* LiThNS (R3̄m, rhombohedral): hybrid DFT (HSE06) calculated smallest direct gap 2.950 eV
* ZnGeSe₃ (R3̄, rhombohedral): DFT (PBEsol) elastic constant C33 25.28 GPa, elastic constant C44 3.80 GPa, Poisson's ratio (Hill average) 0.328
* FeBr₄ (Cmmm, orthorhombic): r2SCAN+rVV10 (remark: doubtful: it relaxed to a cell whose proportions differ from the given one's by over 8%) volume 26.8 Å³/atom
* MoTaNbC₃ (P4mm, tetragonal): DFT (r2SCAN) formation energy -0.44 eV/atom
* chalcopyrite BeSiN₂: PBEsol on HSE06 bands+SOC hole mobility at 300 K (normal to the strained plane) 66.42 cm²/(V s)
* CaF2 (Fm-3m): DFT (PBEsol) bulk modulus 87 GPa; vs measured: bulk modulus 86.3 GPa (isothermal)
* ScRh₂Si₂ (I4/mmm, tetragonal): DFT (r2SCAN) resistivity times mean free path, ρλ (along c) 10.60 10⁻¹⁶ Ω m²
* SiS₂ (P3₂21, trigonal), pressure: 3 GPa: PET-OMAD-S (machine-learned potential) volume 19.5 Å³/atom; vs measured: SiS2 (I-42d) at ambient pressure: volume 21.34 Å³/atom (diffraction)
* La₂InSi (Fm3̄m, cubic): DFT (PBEsol) lowest optical phonon at the zone centre (negative if imaginary) 112.0 cm⁻¹
* zincblende MgTe: QSGW calculated band gap 4.49 eV; vs measured: band gap 3.67 eV (2 K)
* ZnTe (P6₄22, hexagonal), +4.5% shear, axes [0001] and [11̄00]: DFT (PBEsol) (remark: without LO-TO splitting) highest zone-center phonon frequency 205 cm-1; vs measured: unstrained ZnTe (zinc blende, F-43m): highest zone-centre phonon 177 cm⁻¹ (single crystal, 300 K, off-resonance Raman)
* In₃AsS₃ (Cm, monoclinic): DFT (PBEsol) bulk modulus 26 GPa
* Li₄TiS₄ (I4̄2m, tetragonal): optB88-vdW lowest optical phonon at the zone centre (negative if imaginary) 115.3 cm⁻¹
* Hf₃S₂Se₂Te₂ (C2/m, monoclinic): SCAN+rVV10 formation energy -1.37 eV/atom
* 3R-MoSSe, +0.75% (0001) biaxial strain: GFN1-xTB (tight binding) (remark: doubtful: it relaxed to a cell whose proportions differ from the given one's by over 8%) energy relative to the unstrained cell 1.129 meV/atom, mean in-plane stress, positive in tension 1.255 GPa
* VRh (Cmmm, orthorhombic): SevenNet-l3i5 (machine-learned potential) volume 13.8 Å³/atom; vs measured: VRh (P4/mmm): volume 13.58 Å³/atom (diffraction)
* RbKBi₂F₈ (C2/m, monoclinic): r2SCAN+D3(BJ) (remark: doubtful) mean electron effective mass 1.31 m_e
* SiGe (P-3m1), -1.5% biaxial strain in the (0001) plane: hybrid DFT (HSE06) calculated smallest direct gap 0.997 eV, energy relative to the unstrained cell 7.212 meV/atom, mean in-plane stress, positive in tension -3.470 GPa
* CuInSn (P4₂/mmc, tetragonal): DFT (PBEsol) density of states within about 0.2 eV of the Fermi level 0.329 states/eV per atom, shear modulus (Hill average) 26.80 GPa, Young's modulus (Hill average) 71.56 GPa, Drude plasma energy (mean over directions) 7.622 eV, Drude plasma energy (in the basal plane) 7.722 eV, Drude plasma energy (along c) 7.419 eV
* Ta₆CN₅ (R32, rhombohedral): PET-OMat-S (machine-learned potential) formation energy -1.10 eV/atom
* LaYTa2O8 (P2), +2.4% biaxial strain in the (001) plane, other dimensions held: DFT (r2SCAN) (remark: without LO-TO splitting) highest zone-center phonon frequency 777 cm-1
* SrZnNBr (R-3m): DD-PBE0 calculated band gap 2.46 eV
* rock-salt HfN (Fm3̄m, cubic), +2.4% uniaxial deformation along [111], cell otherwise fixed: DFT (PBEsol) density of states within about 0.2 eV of the Fermi level 0.304 states/eV per atom, mean Fermi velocity 10.70 10⁵ m/s, energy relative to the unstrained cell 8.956 meV/atom, uniaxial stress, positive in tension 10.48 GPa
* MgLa3N (Pm-3m), on the lattice of MgY3N: DFT (r2SCAN) mean distance to the nearest neighbour 2.642 Å, mean distance from the La site to its 2 nearest neighbours 2.440 Å